compound  symmetry  system  method  remark  result  observed
HfTeS2  -  sheet  DFT (PBE)  -  a 3.764 Å; unit cell dimension b 5.119 Å; average nearest-neighbor distance 2.583 Å; distance between the outermost atomic planes 6.676 Å  -
A15 Mo3Si  Pm-3n  -  DFT (PBE)  -  a 4.906 Å; mass per unit volume 8.883 g cm⁻³; average nearest-neighbor distance 2.526 Å  a = 4.892 Å (A15), density 8.968 g/cm³ (X-ray)
TiMo3N4  P2/m  -  r2SCAN meta-GGA  -  a 4.935 Å; unit cell dimension b 2.857 Å; unit-cell edge length c 5.621 Å; mass per unit volume 8.207 g cm⁻³; average nearest-neighbor distance 2.150 Å; β angle of the conventional unit cell 90.15 degrees  -
Mn₄GaAlB₄  #12  -  DFT (PBE)  -  a 5.791 Å; unit cell dimension b 5.687 Å; unit-cell edge length c 5.785 Å; mass per unit volume 6.476 g cm⁻³; average nearest-neighbor distance 2.009 Å; β angle of the conventional unit cell 104.5 degrees  -
PdBr₂  #15  -  PBE+D3(BJ)  -  a 12.68 Å; unit cell dimension b 3.941 Å; unit-cell edge length c 6.563 Å; mass per unit volume 5.502 g cm⁻³; average nearest-neighbor distance 2.453 Å; β angle of the conventional unit cell 101.5 degrees  b = 3.96 Å (X-ray diffraction, on the paper's own axes); PdBr2 (amorphous): density 5.173 g/cm³ (288 K)
Mn₃TeO₆  #148  -  DFT (PBE)  not the ground state  a 8.939 Å; unit-cell edge length c 10.85 Å; mass per unit volume 5.155 g cm⁻³; average nearest-neighbor distance 2.010 Å  a = 8.867, c = 10.673 Å (rhombohedral, ceramic, hexagonal setting, diffraction), density 5.19 g/cm³ (Mg3TeO6 type, pycnometry)
PtPI  -  two-dimensional structure  DFT (PBEsol)  -  a 3.625 Å; average nearest-neighbor distance 2.536 Å; distance between the outermost atomic planes 3.040 Å; minimum distance from I to its nearest neighbors 2.797 Å; distance from I to its farthest first-shell neighbor 2.797 Å  -
GeSi3  Fmm2  -  DFT (PBE)  -  a 3.905 Å; unit cell dimension b 9.514 Å; unit-cell edge length c 9.630 Å; mass per unit volume 2.913 g cm⁻³; average nearest-neighbor distance 2.379 Å  -
BiSbSTe₂  #8  -  DFT (PBEsol)  -  a 19.89 Å; unit cell dimension b 4.181 Å; unit-cell edge length c 7.256 Å; mass per unit volume 6.860 g cm⁻³; average nearest-neighbor distance 2.894 Å; β angle of the conventional unit cell 97.55 degrees  -
W₃MoO₁₂  #47  -  DFT (PBE)  -  a 3.824 Å; unit cell dimension b 5.408 Å; unit-cell edge length c 10.81 Å; mass per unit volume 6.232 g cm⁻³; average nearest-neighbor distance 1.911 Å; minimum distance from O to its nearest neighbors 1.907 Å  -
W₂GeSi₃  #6  +1.5% uniaxial strain along [001]  r2SCAN meta-GGA  -  a 4.552 Å; unit cell dimension b 4.578 Å; unit-cell edge length c 8.053 Å; mass per unit volume 10.38 g cm⁻³; average nearest-neighbor distance 2.601 Å; minimum distance from Si to its nearest neighbors 2.565 Å  -
WMo₂N₃  #164  +0.8% biaxial strain in the (0001) plane  DFT (PBEsol)  -  a 2.855 Å; unit-cell edge length c 16.95 Å; mass per unit volume 11.59 g cm⁻³; average nearest-neighbor distance 2.165 Å; minimum distance from Mo to its nearest neighbors 2.159 Å; distance from Mo to its farthest first-shell neighbor 2.186 Å  -
WMo3  P4/mmm  -  DFT (PBEsol)  -  a 3.134 Å; unit-cell edge length c 6.275 Å; mass per unit volume 12.71 g cm⁻³; average nearest-neighbor distance 2.714 Å; minimum distance from W to its nearest neighbors 2.718 Å; distance from W to its farthest first-shell neighbor 2.718 Å  -
Sb₄As₃I₃  #8  +1.5% uniaxial strain along [001]  PBE+D3(BJ)  -  a 20.96 Å; unit cell dimension b 4.067 Å; unit-cell edge length c 7.158 Å; mass per unit volume 5.985 g cm⁻³; average nearest-neighbor distance 2.857 Å; minimum distance from I to its nearest neighbors 3.047 Å  -
NiAg₂Cu₄  #107  -4.5% biaxial strain in the (001) plane  DFT (PBEsol)  -  a 2.637 Å; unit-cell edge length c 25.24 Å; mass per unit volume 10.00 g cm⁻³; average nearest-neighbor distance 2.511 Å; minimum distance from Ni to its nearest neighbors 2.443 Å; distance from Ni to its farthest first-shell neighbor 2.444 Å  -
ErFeCo3B  P6/mmm  -  DFT (PBE)  -  a 5.020 Å; unit-cell edge length c 6.781 Å  -
BaSrHfTiO6  Cm  -  r2SCAN meta-GGA  -  a 9.905 Å; unit cell dimension b 5.719 Å; unit-cell edge length c 5.719 Å; mass per unit volume 6.872 g cm⁻³; average nearest-neighbor distance 2.155 Å; β angle of the conventional unit cell 125.3 degrees  -
HfTiSi2O8  I-4m2  -  DFT (PBE)  -  a 6.501 Å; unit-cell edge length c 5.964 Å; mass per unit volume 5.409 g cm⁻³; average nearest-neighbor distance 1.710 Å; minimum distance from Hf to its nearest neighbors 2.092 Å; distance from Hf to its farthest first-shell neighbor 2.266 Å  -
Sr₄Fe₂O₇  #64  -  PBE+U  -  a 13.07 Å; unit cell dimension b 5.536 Å; unit-cell edge length c 10.69 Å  -
Li₂ScTa  #25  -  DFT (PBEsol)  -  a 2.754 Å; unit cell dimension b 5.297 Å; unit-cell edge length c 5.088 Å; mass per unit volume 5.365 g cm⁻³; average nearest-neighbor distance 2.746 Å  -
Be  P63/mmc  at 12 GPa  DFT (PBEsol)  -  a 2.192 Å; unit-cell edge length c 3.471 Å; mass per unit volume 2.073 g cm⁻³; average nearest-neighbor distance 2.148 Å; minimum distance from Be to its nearest neighbors 2.148 Å; distance from Be to its farthest first-shell neighbor 2.192 Å  Be (P63/mmc) at ambient pressure: density 1.85 g/cm³ (at STP); Be (hcp, P63/mmc) at ambient pressure: a = 2.286, c = 3.587 Å (single crystal, 293 K, 99.0% Be, X-ray diffraction)
TiPBr  #187  -  rVV10  -  a 3.684 Å; unit-cell edge length c 11.99 Å; mass per unit volume 3.741 g cm⁻³; average nearest-neighbor distance 2.534 Å; minimum distance from Br to its nearest neighbors 2.699 Å; distance from Br to its farthest first-shell neighbor 2.699 Å  -
BiRuO₃  #161  -1.5% biaxial strain in the (0001) plane  DFT (PBEsol)  -  a 5.648 Å; unit-cell edge length c 12.64 Å; mass per unit volume 10.21 g cm⁻³; average nearest-neighbor distance 2.083 Å; minimum distance from Ru to its nearest neighbors 2.020 Å; distance from Ru to its farthest first-shell neighbor 2.034 Å  -
δ-AuSn  #194  +1% uniaxial strain along [1-100]  DFT (PBE)  -  a 4.438 Å; unit-cell edge length c 5.655 Å; mass per unit volume 10.97 g cm⁻³; average nearest-neighbor distance 2.871 Å; minimum distance from Sn to its nearest neighbors 2.915 Å; distance from Sn to its farthest first-shell neighbor 2.918 Å  unstrained AuSn (NiAs type, P63/mmc): a = 4.322, c = 5.523 Å (298 K), density 11.6 g/cm³